| crystal | symmetry | system | theory | remark | average volume per atom [Å³/atom] | experiment |
|---|---|---|---|---|---|---|
| WMoSTe₃ | Pmc2₁ | +3% biaxial strain in the (001) plane | rev-vdW-DF2 | - | 24.8 | - |
| CoCu₂Al₂ | Imm2 | - | DFT-PBE | - | 12.7 | - |
| Mg₂Cd₃S₄Se | R3m | - | DFT-PBE | - | 25.6 | - |
| ScB₅P₆ | Amm2 | - | r2SCAN+rVV10 | doubtful: it relaxed to a cell whose proportions differ from the given one's by over 8% | 16.9 | - |
| HgZnPI | Pmm2 | -2% biaxial strain in the (001) plane | DFT (LDA) | - | 26.6 | - |
| CoAgAl₂ | P4/mmm | spins ferromagnetic | DFT-PBEsol | - | 13.6 | - |
| TiNbW₂Co₈ | P3m1 | - | PET-OMat-S (machine-learned potential) | - | 12.2 | - |
| SnGeS₃Se | P1 | -1.5% biaxial strain in the (001) plane | DFT (LDA) | - | 24.1 | - |
| Hg₆SeS₂Te₃ | P31m | - | DFT-PBE | - | 32.5 | - |
| Mg₄SnSiO₈ | F-43m | - | rigid-ion Morse (force field) | - | 10.8 | - |
| C11b TaNi₂ | - | at 5 GPa | DFT-PBEsol | - | 12.5 | TaNi2 (I4/mmm) at ambient pressure: volume = 13.23 Å³/atom (diffraction) |
| ScInGa₂O₆ | P-3m1 | - | DFT (r2SCAN) | - | 11.2 | - |
| PbZnS2 | R-3m | - | DFT-PBEsol | - | 20.3 | - |
| Sn₂S₃Se | P3m1 | - | rev-vdW-DF2 | - | 24.0 | - |
| SnSi₃ | P3m1 | at 3 GPa | DFT-PBEsol | - | 22.2 | - |
| WMoN₂ | P6₃/mmc | - | DFT (LDA) | - | 9.8 | - |